Calculated properties

At the PBEsol+D3(BJ)-ATM level, zinc monoselenide (ZnSe) [P4/nmm, #129] (ε_biax = -3% in the (001) plane) shows a cell volume per atom of 20 Å³/atom. Experimentally, unstrained ZnSe (F-43m) has a volume of 22.55 Å³/atom (diffraction). According to LDA (VWN), TiCoSi4 [F222, #22] (under 20 GPa pressure) has a theoretical electronic band gap of 0.0 eV. At the PBE0@PBE level, MgPbZnS3 [Imm2] (at 6 GPa) shows a theoretical min. direct gap of 2.751 eV. At the PBE level, Ti3CoSi4 [Pmmm, #47] (under 16 GPa pressure) shows a mean density of states in a window of roughly ±0.2 eV centred on EF of 0.773 states/eV per atom, a spin polarization P close to the Fermi level of -18.86 % and a largest single-site spin moment (m_max) of 0.615 μB. At the LDA level, KBiO2 [R-3m, #166] shows a harmonic mean of the directional hole effective masses of 2.409 m₀, a GH of 43.51 GPa, a Hill Young's modulus EH of 111.2 GPa, an elastic stiffness coefficient c11 of 158.6 GPa and an elastic stiffness coefficient c12 of 56.97 GPa. At the PBEsol level, Fe3PtNi4 [R-3m, #166] ((0001) biaxial strain, ε∥ = +2.25%, ε⊥ = 0) shows a mean density of states in a window of roughly ±0.2 eV centred on EF of 1.023 states/eV per atom, a spin polarization P close to the Fermi level of -69.31 %, a largest single-site spin moment (m_max) of 2.734 μB, a strain energy Es of 16.30 meV per atom and a ⟨σ∥⟩ (tension positive) of 10.13 GPa. At the r2SCAN level, ordered Si0.5Ge0.5 [P3m1, #156] shows a cell volume per atom of 21 Å³/atom. At the PBE+D3(BJ) level, Mo2SSe2Te [P3m1] (+1.5% biaxial strain in the (0001) plane) shows a strain perpendicular to the (0001) plane of -0.583 %. According to PET-OMAD-S (machine-learned potential), PtGe3Se3Te [P4/mmm] (+2% uniaxial strain along [110]) has a cell volume per atom of 21 Å³/atom. At the PBEsol level, InGa4P5 [I-4] shows a wavenumber of the lowest-lying optical phonon at the Brillouin zone centre (negative if imaginary) of 94.82 cm^-1. According to LDA, 6R-calcium digermanide has an enthalpy of formation of -0.5 eV atom⁻¹. At the HSE06 level, InGaN2 [R-3m] shows a theoretical electronic band gap of 1.7 eV. Experiment gives In0.5Ga0.5N (alloy, wurtzite, P63mc) a band gap of 1.75 eV (film, 295 K, optical absorption). At the PBE+D3 level, AlBP2 [Pmn21, #31] shows a ΔE relative to the P3m1 configuration of -73.22 meV per atom. According to PET-OMat-S (machine-learned potential), In3Ga2AlN6 [P3m1, #156] (remark: without LO-TO splitting) has a highest-frequency Γ mode without LO–TO splitting of 741 cm^-1. At the r2SCAN level, a sheet of Pt4SeS7 (+1% biaxial strain in its plane) shows an average nearest-neighbour interatomic distance of 2.405 Å, a thickness between the outermost atoms of 2.629 Å, a distance from selenium to the closest atom in its first coordination shell of 2.500 Å and a longest Se bond length in the first coordination shell of 2.500 Å. According to r2SCAN, GaAl2N3 [P63mc] has a harmonic mean of the directional hole effective masses of 0.795 m₀. At the PBE+D3 level, rutile zinc(II) fluoride [P42/mnm, #136] (-3% [001] uniaxial strain) shows an average electron effective mass of 0.44 m₀. At the PBE level, a two-dimensional crystal of V2FeO6 shows a magnetic moment per atom of 0.5 μB per atom. At the r2SCAN level, KLiTa2O6 [R3] shows a cell volume per atom of 12 Å³/atom. According to PBE+D3(BJ), Sc2I3Br3 [R3] (remark: without LO-TO splitting) has a highest-frequency Γ mode without LO–TO splitting of 270 cm^-1. According to r2SCAN, Sc2Al3BN6 [Cm, #8] (remark: doubtful) has an average electron effective mass of 1.42 m₀. At the AM05 level, Hg4S3Te [P3m1] (remark: doubtful: it includes the strain energy of another functional's geometry) shows an enthalpy of formation of -0.1 eV atom⁻¹. At the PBEsol level, SnGeSe2 [Pm] (+2.4% shear strain between [001] and [010]) shows a strain energy Es of 0.573 meV per atom and a shear stress τ of 0.305 GPa. At the LDA level, ScAl2N3 [P3m1] shows an enthalpy of formation of -1.8 eV atom⁻¹.